PBE run on wurtzite silver bromide, (11-20) slab, t_film = 17.4 Å finished: calculated smallest direct gap = 1.419 eV; vs measured: bulk AgBr (phase not stated): smallest direct gap = 4.44 eV (4.2 K, exciton peak plus binding energy, optical absorption)
LDA run on beta-brass (CuZn), (110) slab, t_film = 10.5 Å (remark: doubtful: it includes the strain energy of another functional's geometry) finished: surface energy = 1.56 J/m2
LDA run on CaMgSiCO6 (space group R3) (remark: doubtful: the cell and its end members may not have kept one structure) finished: energy of mixing from CaMgC2O6 and CaMgSi2O6 in the R-3 structure = 130.0 meV/atom
MACE-MPA-0 (machine-learned potential) run on cubic rubidium selenide, (111) slab, t_film = 4.6 Å finished: surface energy = 0.14 J/m2
PBE run on SiGe (space group Pnma), (100) slab, slab thickness 16.3 Å, H-passivated finished: distance between the film's outermost nuclei other than H = 13.83 Å, shortest distance between two atoms other than H = 2.374 Å
PET-MAD-S 1.6 (machine-learned potential) run on Ge3SSeTe (space group Cm), Li substituting for Ge (next to 3 Se and 3 Te), under -1.5% of biaxial strain in the (11-20) plane, 1 in 12 finished: substitution energy = -2.23 eV
r2SCAN run on Cd3Se2S (space group Imm2), (100) slab, t_film = 8.6 Å finished: calculated smallest direct gap = 1.835 eV
LDA run on BaSrS2O6 (space group Pm), Bi_S (site 2 of 2), dopant: Bi, 12.5% (remark: doubtful) finished: net spin moment of the cell = 0.989 μB
PBE run on hexagonal vanadium diboride finished: density of states within about 0.4 eV of the Fermi level = 0.407 states/eV per atom
HSE06@PBE run on GaAlO3 (space group R-3), O_i (q = 0), supercell of 40 atoms finished: calculated widest gap near the Fermi level = 5.438 eV, calculated gap between filled and empty levels = 5.438 eV; vs measured: GaAlO3 (alloy, R-3c): band gap = 6.45 eV (film, XPS energy-loss onset)
r2SCAN run on WMoSe4 (space group Pmma), sheet, 2 layers finished: ionization energy = 5.20 eV
PBEsol run on Sr2HfRuO6 (space group I4/m) finished: lattice constant a = 5.605 Å, lattice constant c = 8.032 Å